formula; space group; case; functional; result; experiment
AuAgK2Rb2P2; Pm; -0.75% (010) biaxial strain; GGA-PBEsol; volume 28.6 Å³/atom; -
C4H10N2O4; P212121; -1.5% biaxial strain in the (001) plane; HSE06+D3; longest distance from H to its first shell of neighbours 1.093 Å; -
VNb2N3; R32; uniaxial ε_[1-100] = +2.4%, ε_⊥ = 0; r²SCAN; computed band gap 0.00 eV; -
awaruite (FeNi3); -; -; r²SCAN; magnetic moment 1.32 μB/atom; saturation moment per atom 1.183 μB (magnetic induction)